First-principles data

Formula & Symmetry & System & Method & Remark & Highest zone-center phonon [cm-1] & observed \\
\hline
GeBi2Te4 & - & two-dimensional crystal, ε_biax = -0.5% in plane & DFT (PBEsol) & without LO-TO splitting & 184 & - \\
cubic double perovskite cesium silver indium bromide & - & 4.5 GPa & DFT (PBEsol) & without LO-TO splitting & 220 & - \\
VNbC2 & P-6m2, #187 & (0001) plane strained biaxially by -1% & PET-OMat-S (machine-learned potential) & without LO-TO splitting & 651 & - \\
moncheite (platinum ditelluride) & - & - & rev-vdW-DF2 & without LO-TO splitting & 164 & - \\
Mg3SeTe2 & P-3m1, #164 & - & PET-OMat-S (machine-learned potential) & without LO-TO splitting & 281 & - \\
TiGe & F-43m, #216 & - & PET-OMat-S (machine-learned potential) & without LO-TO splitting & 246 & - \\
β-lithium aluminide & Fd-3m, #227 & - & PET-OMAD-S (machine-learned potential) & without LO-TO splitting & 359 & - \\
gray tin (tin) & - & [001] axis strained uniaxially by +0.8% & GFN1-xTB (tight binding) & without LO-TO splitting & 215 & Sn (alpha-Sn, diamond structure, Fd-3m): highest zone-centre phonon 197 cm⁻¹ (film, Raman spectroscopy) \\
calomel (mercurous chloride) & - & lattice parameters set to HgBr values & PBEsol+D3(BJ) & doubtful: it relaxed to a cell whose proportions differ from the given one's by over 8%; without LO-TO splitting & 260 & unstrained HgCl (I4/mmm): highest zone-centre phonon 270 cm⁻¹ (A1g symmetric Hg-Cl stretch, Raman) \\
PbHg4SeTe4 & R3m, #160 & - & MACE-MPA-0 (machine-learned potential) & without LO-TO splitting & 138 & - \\
tin antimonide & P4/mmm, #123 & [110] axis strained uniaxially by -0.75% & PET-OMAD-S (machine-learned potential) & without LO-TO splitting & 121 & - \\
Mn3Ru3In2C2 & P-4m2, #115 & - & MACE-MPA-0 (machine-learned potential) & without LO-TO splitting & 492 & - \\
CaGaSiH & P3m1, #156 & lattice parameters set to CaGaGeH values & DFT-LDA & without LO-TO splitting & 1175 & - \\
bismuth monotelluride & Fm-3m, #225 & - & LAK & without LO-TO splitting & 76 & BiTe (P-3m1): highest zone-centre phonon 128 cm⁻¹ (film, Raman at room temperature) \\
IrO2 & P42/mnm & -1.5% biaxial strain in the (001) plane & MACE-MPA-0 (machine-learned potential) & without LO-TO splitting & 703 & unstrained IrO2 (rutile, P42/mnm): highest zone-centre phonon 752 cm⁻¹ (Raman scattering) \\
HfZr3O8 & C2/m, #12 & - & DFT (PBE) & without LO-TO splitting & 752 & - \\